Computed values

According to GGA-PBEsol, rhombohedral Ba2LaRuO6 (R-3) (-2% axial strain in the [11-20] direction) (remark: not the ground state) has a lowest optical-branch frequency at the BZ center (negative for an imaginary mode) of 54.17 cm-1.
According to r²SCAN+D3(BJ), triclinic CuSeO3 (P-1) (keeping the AgSeO3 lattice) (remark: doubtful: it relaxed to a cell whose proportions differ from the given one's by over 8%) has a magnetization M of 0.20 μB per atom. As measured, unstrained CuSeO3 (Pnma) has a saturation moment per atom of 0.14 μB (powder, magnetometry).
According to r²SCAN, AgCu2Pt (I-4m2) has a formation energy from the elements of -0.01 eV per atom.
At the HSE level, KAgC2 (P4/mmm) (-2.25% biaxial strain in the (110) plane) shows a calculated electronic band gap of 3.30 eV.
According to r²SCAN, tetragonal Sc<sub>2</sub>ZrIn (P4/mmm) has a cell volume per atom of 23.1 Å³/atom.
According to Stillinger-Weber (force field), monoclinic CdZnHg<sub>2</sub>Se<sub>3</sub>Te (Cm) has a transverse wave speed c<sub>T</sub> in a polycrystalline solid of 1.788 km s⁻¹ and a θ<sub>D</sub>^el of 196.2 K.
At the r²SCAN level, TiB (Cmcm) shows a transverse wave speed c<sub>T</sub> in a polycrystalline solid of 6.613 km s⁻¹ and a θ<sub>D</sub>^el of 983.3 K. As measured, TiB (Pnma) has a Debye temperature of 662 K (calorimetric, traces of TiB2, low-temperature specific heat).
According to GGA-PBEsol, hexagonal NaAlAsH (P6<sub>3</sub>mc) has a lowest optical-branch frequency at the BZ center (negative for an imaginary mode) of 58.40 cm-1, an average ε<sub>∞</sub> of 6.675, a zero-frequency electronic refractive index (directional average) of 2.584 and a Δn (n<sub>e</sub> − n<sub>o</sub>) of -0.497.
According to mBJ, tetragonal Li<sub>2</sub>PdH<sub>4</sub> (I4/mmm) has a m<sub>e</sub>* of 0.43 mₑ.
According to r²SCAN, orthorhombic Nb<sub>4</sub>CN<sub>3</sub> (Cmm2) has an EPC constant λ of 0.267 and an electronic mean free path at room temperature of 7.487 nm.
According to LAK, tetragonal LaAu<sub>2</sub>Zn<sub>2</sub>B (P4/mmm) has a density of electronic states g(E) within roughly 0.2 eV on either side of the Fermi level of 0.604 states/eV per atom.
According to PET-MAD-S 1.6 (machine-learned potential), triclinic Hg<sub>6</sub>S<sub>2</sub>TeSe<sub>3</sub> (P1) has a Voigt–Reuss–Hill shear modulus of 12.88 GPa, a modulus of elasticity (Hill average) of 35.44 GPa, a highest Gamma-point phonon wavenumber of the calculated cell of 254.6 cm-1, a mixing energy relative to Hg<sub>3</sub>SSe<sub>2</sub> and Hg<sub>3</sub>STe<sub>2</sub> in the Cmc21 structure of 3.110 meV per atom, a Poisson's ratio ν<sub>H</sub> in the Hill approximation of 0.375 and a polycrystalline P-wave velocity of 2.898 km s⁻¹.
At the mBEEF level, trigonal NaPdO<sub>6</sub>Br (P312) (remark: doubtful) shows a m<sub>e</sub>* of 1.27 mₑ.
According to r²SCAN, cubic BeZn<sub>3</sub>Te<sub>4</sub> (P-43m) ((111)-plane biaxial strain: +0.75%) has an ε(0) of 10.1.
At the PBEsol+DMFT level, cubic CrIr<sub>3</sub> (Pm-3m) ((110)-plane biaxial strain: +1.5%) shows a largest long-lived d-shell local moment in the paramagnetic state of 1.177 Bohr magnetons, a maximum short-time (τ = 0) d-shell moment of 2.360 Bohr magnetons and a quasiparticle mass enhancement 1/Z of 1.871.
According to GGA-PBEsol, rhombohedral LuAuSSe (R-3m) (with the lattice vectors of LuAgSSe) (remark: doubtful) has an average ε<sub>∞</sub> of 11.98 and a zero-frequency electronic refractive index (directional average) of 3.462.